According to PBEsol, Br_O (4-fold site) in T′-lanthanum cuprate (space group I4/mmm, #139) (dopant: Br, 25%) has an average of the 4 shortest interatomic distances from the doping site of 3.146 Å and a change in average atomic volume of 21.18 %.
According to r2SCAN+SOC, Hᵢ[0] in trigonal In₂AlN₂As (space group P3m1, #156) (supercell size: 24 atoms) has a DOS within ~0.4 eV of EF of 0.085 states/eV per atom.
According to r2SCAN, Pb4Bi2IBr (space group P2/m) has a volume per atom of 36.4 Å3/atom.
At the r2SCAN+SOC level, hexagonal Pt₃Al₂ (space group P6₃/mmc, #194) shows a DOS within ~0.4 eV of EF of 0.224 states/eV per atom.
At the MS1 level, VP4 (space group C2/c) (remark: doubtful: it includes the strain energy of another functional's geometry) shows an E_f of -0.34 eV per atom.
At the r2SCAN level, Bi substituting for Sn (site 4 of 6) in Sn2GeSi (space group Pm) (1 in 12) shows a substitutional energy of 0.79 eV.
At the r2SCAN level, a (112̄0)-oriented surface of rhombohedral BaZnAl₂ (space group R3̄m, #166) (slab thickness = 6.5 Å) shows an E_vac − EF of 3.14 eV.
According to MACE-MPA-0 (machine-learned potential), As_Se in orthorhombic CsHg₂InSe₄ (space group I222, #23) (substitution level 1/16) has a substitutional energy of 1.36 eV.
According to HISS, a (010)-oriented surface of orthorhombic CaMg₂Rh (space group Pnma, #62) (slab thickness = 11.7 Å) (remark: doubtful) has a DOS within ~0.2 eV of EF of 0.420 states/eV per atom.
According to r2SCAN+D3(BJ), P_Te (site 3 of 3) in monoclinic HfPt₂Se₃Te₃ (space group Cm, #8) (substitution level 1/12) has a unit-cell parameter a of 19.30 Å, a cell parameter along the b axis of 3.834 Å, a c-axis lattice parameter of 6.047 Å, an average of the 3 shortest interatomic distances from the doping site of 2.395 Å and a change in average atomic volume of -2.075 %.
At the LDA level, the (010) surface of BaSn2Te3 (space group P-1) (20.9 Å film) shows a conduction band minimum below the vacuum level of 4.84 eV.
At the PET-OMAD-S+D3(BJ) (machine-learned potential) level, a (100)-oriented surface of orthorhombic Sr₃AsSb (space group Pmmn, #59) (slab thickness = 4.7 Å) shows a surface energy γ of 0.83 J m⁻².
According to PBEsol, a (10-10) film of Hf₆AgSb₂ (~13 Å thick, indexed on the ordered crystal's axes) has a unit-cell parameter a of 3.684 Å, a cell parameter along the b axis of 7.683 Å, a mean nearest-neighbour distance of 2.835 Å and a vertical distance between the top and bottom atoms of 11.47 Å.
At the r2SCAN+D3(BJ) level, v_C[0] in trigonal Ti₂CF₂ (space group P3̄m1, #164) (supercell size: 35 atoms) shows a mean outward NN displacement Δr around the defect of 0.004 Å and a maximum host-atom displacement of 0.024 Å.
At the PBEsol level, a (110)-oriented surface of cubic SmRh (space group Pm3̄m, #221) (slab thickness = 4.8 Å) shows a surface energy γ of 0.94 J m⁻².
According to GFN1-xTB (tight binding), a neutral C vacancy (site 3 of 3) in NbSi4C5 (space group I-4m2) (50-atom cell) has a DOS within ~0.4 eV of EF of 0.389 states/eV per atom.
At the r2SCAN-L level, tetragonal Hg₂SiS₄ (space group I4̄2m, #121) shows a hole effective mass mh* harmonically averaged over directions of 0.733 m_0.
According to r2SCAN+D3(BJ)-ATM, monoclinic KInGe₂O₆ (space group C2/c, #15) has an E_f of -1.94 eV per atom.
In the lab, Zr2Co (I4/mcm) shows a volume of 18.62 Å³/atom (diffraction). According to r2SCAN, Zr2Co (space group I4/mcm) has a volume per atom of 18.4 Å3/atom.
At the r2SCAN level, As_Nb[0] (site 1 of 6) in monoclinic TaNb₃AsP₃ (space group Cm, #8) (supercell size: 32 atoms) shows a mean outward NN displacement Δr around the defect of 0.066 Å and a maximum host-atom displacement of 0.171 Å.
At the PET-MAD-S 1.6 (machine-learned potential) level, a neutral Ta-on-Zn antisite in Ta2MoZn (space group P4/mmm) (32-atom cell, from the pure elements) shows a formation energy E_f of 0.29 eV.
At the MS-B86bl level, Cu_Sn (site 2 of 2) in trigonal Sn₃Sb₂Se₆ (space group P3̄1m, #162) (substitution level 1/9) (remark: doubtful) shows a DOS within ~0.4 eV of EF of 0.194 states/eV per atom.
According to optB86b-vdW, v_As[0] (next to 5 Sc and 1 Ti) in tetragonal Sc₄TiAs₅ (space group I4/m, #87) (pure-element reservoirs, 40-atom supercell) (remark: doubtful: it includes the strain energy of another functional's geometry) has a formation energy E_f of 3.26 eV.
According to PBEsol, tetragonal Y₃CBi (space group P4/mbm, #127) has a volume per atom of 23.0 Å3/atom.
At the r2SCAN+SOC level, a neutral La vacancy in BaMg2LaCo (space group P4/mmm) (30-atom cell) shows a DOS within ~0.4 eV of EF of 0.748 states/eV per atom.
According to HSE06, a (010)-oriented surface of orthorhombic TaV₄Ga₃ (space group Immm, #71) (slab thickness = 10.3 Å) has an E_vac − EF of 4.95 eV.
At the mBEEF level, a sheet of monoclinic AgBrCl (space group Cm, #8) (2L) (remark: doubtful) shows an E_vac − EF of 6.71 eV.
According to PBEsol, Sr_Ba in orthorhombic BaAg₂Sb₂ (space group Cmme, #67) (substitution level 1/6) has a substitutional energy of 0.39 eV.
According to LDA, tetragonal Zr₂InAl (space group P4/mmm, #123) has a DOS within ~0.4 eV of EF of 0.678 states/eV per atom.
According to r2SCAN+rVV10, a neutral Cu interstitial in CrAlF6 (space group R-3) (32-atom cell, from the pure elements) has a formation energy E_f of 3.78 eV.
According to r2SCAN, CrMoB2 (space group Amm2) has a density of 7.537 g/cc, a mean nearest-neighbour distance of 2.022 Å, an average distance d_avg from Cr to the 7 nearest atoms of 2.259 Å and an average distance d_avg from Mo to the 7 nearest atoms of 2.292 Å.
At the MACE-MPA-0 (machine-learned potential) level, the (001) surface of Ca3VN3 (space group Cmcm) (7.5 Å film) shows a surface energy γ of 0.67 J m⁻².